First-principles data

K₂LiCoCl₆ (C2/m, monoclinic)
functional: r2SCAN+rVV10
density ρ: 2.62 g/cm³
decomposition energy ΔE_d (compound minus competing phases): -2 meV/atom
cohesive energy: 3.37 eV/atom

CaHSBr (P6₃mc, hexagonal)
functional: HSE
theoretical E_g: 5.3 eV

RbCl (rubidium chloride) (Pm3̄m, cubic)
functional: r2SCAN0
atomic volume: 30 Å³ per atom
expt.: RbCl (Fm-3m): volume 35.63 Å³/atom (diffraction)

O1-CoO2 (P-3m1)
functional: r2SCAN+rVV10
density ρ: 5.22 g/cm³
decomposition energy ΔE_d (compound minus competing phases): 119 meV/atom
cohesive energy: 4.61 eV/atom

LiAlSe₂ (lithium aluminum selenide) (I4̄2d, tetragonal)
functional: GGA-PBE
theoretical E_g: 3.0 eV
expt.: LiAlSe2 (Pna21): band gap 3.6 eV (powder, optical band gap)

RbSnF3 (R-3)
functional: HSE
theoretical E_g: 4.7 eV

AgAsP₃Br (P2₁, monoclinic)
functional: r²SCAN
ΔE_f: -0.1 eV/atom

CoB (cobalt monoboride) (R3̄m, rhombohedral)
functional: r²SCAN
atomic volume: 8 Å³ per atom
expt.: CoB (Pnma): volume 7.86 Å³/atom (diffraction)

CsRh4Zn2P2 (P4/mmm)
functional: r²SCAN
theoretical E_g: 0.0 eV

Hg₃MnS₂F₆ (P3̄m1, trigonal)
functional: r2SCAN+U+rVV10
remark: the magnetic order is undecided
magnetic moment per atom: 0.2 Bohr magnetons per atom

cubic copper(I) selenide (Fm3̄m, cubic)
functional: r²SCAN
density ρ: 7.11 g/cm³
cohesive energy: 3.47 eV/atom
density of states at the Fermi level: 0.011 per eV per atom
expt.: density 6.836 g/cm³ (berzelianite); Cu2Se (phase not stated): cohesive energy 3.34 eV per atom (heats of formation)

LuHBr₂ (P6₃/mmc, hexagonal)
functional: r2SCAN+rVV10
magnetic moment per atom: 0.0 Bohr magnetons per atom

VCr₂Ge₂ (Pbcm, orthorhombic)
functional: r²SCAN
atomic volume: 15 Å³ per atom

Cs₂SiAs₂ (Ibam, orthorhombic)
functional: HSEsol
theoretical E_g: 1.8 eV

Cs₄SnF₆ (Cm, monoclinic)
functional: DD-r2SCANH with spin-orbit coupling
smallest vertical gap relative to the band gap E_g, both from DD-r2SCANH: 0.46 eV

Lu₄OsAu₃ (Im3̄m, cubic), treated as non-magnetic
functional: r²SCAN
atomic volume: 21 Å³ per atom

K₂LiLaBi₂ (P4̄m2, tetragonal)
functional: r²SCAN
ΔE_f: -0.8 eV/atom

WMoF₆ (P31c, trigonal)
functional: r²SCAN
maximum local magnetic moment: 1.30 Bohr magnetons
μ_0M: 0.00 T
E(lowest non-FM order) − E(FM): -123 meV per magnetic atom

α-lead fluoride, gap: HSE06, wavelength: 589, thickness: 500
functional: PBE with spin-orbit coupling, by independent particles and with the shift to HSE06's gap, at 589 nm
SOC-included sub-direct-gap refractive index at 589 nm: 1.98
Δn at 589 nm (with SOC, for hν < direct E_g): 0.021

Ca₅Sb₃ (I4/mcm, tetragonal)
functional: GGA-PBE
ΔE_f: -0.9 eV/atom

Na2LiFeF6 (Fm-3m)
functional: r2SCAN+U
theoretical min. direct gap: 3.74 eV

GdYbLuO₄ (Cmc2₁, orthorhombic)
functional: r²SCAN
magnetic moment per atom: 0.0 Bohr magnetons per atom

BaAlBO₄ (P6₃, hexagonal)
functional: r²SCAN
density ρ: 4.46 g/cm³
decomposition energy ΔE_d (compound minus competing phases): 28 meV/atom
cohesive energy: 6.40 eV/atom

K2IrCl6 (Fm-3m)
functional: GGA-PBE
theoretical E_g: 0.0 eV

Cs₄Pb₃P₄S₁₅ (P1, triclinic)
functional: r²SCAN
density ρ: 3.62 g/cm³
decomposition energy ΔE_d (compound minus competing phases): 48 meV/atom
cohesive energy: 3.46 eV/atom

NiNb₂O₆ (nickel niobate) (P4₂/mnm, tetragonal)
functional: r2SCAN+U
density ρ: 5.55 g/cm³

Na₂Si₂O₅ (sodium disilicate) (Ccc2, orthorhombic)
functional: GGA-PBEsol
ΔE_f: -2.5 eV/atom
expt.: Na2Si2O5 (phase not stated): formation enthalpy -2398 kJ/mol, or -2.762 eV/atom (298 K)

LuOCl (lutetium oxychloride) (R3̄m, rhombohedral)
functional: the Bethe-Salpeter equation (on r2SCAN's bands)
BSE binding energy of the lowest singlet exciton: 1.194 eV

LiHfSe₂ (P6₃/mmc, hexagonal)
functional: r²SCAN
atomic volume: 20 Å³ per atom

CaBeF₄ (calcium fluoroberyllate) (P6₄22, hexagonal)
functional: GGA-PBE
magnetic moment per atom: 0.0 Bohr magnetons per atom

Cs₂CuO₂ (Immm, orthorhombic)
functional: r²SCAN
ΔE_f: -1.1 eV/atom

HfTiAs (I4/mmm, tetragonal)
functional: r²SCAN
magnetic moment per atom: 0.0 Bohr magnetons per atom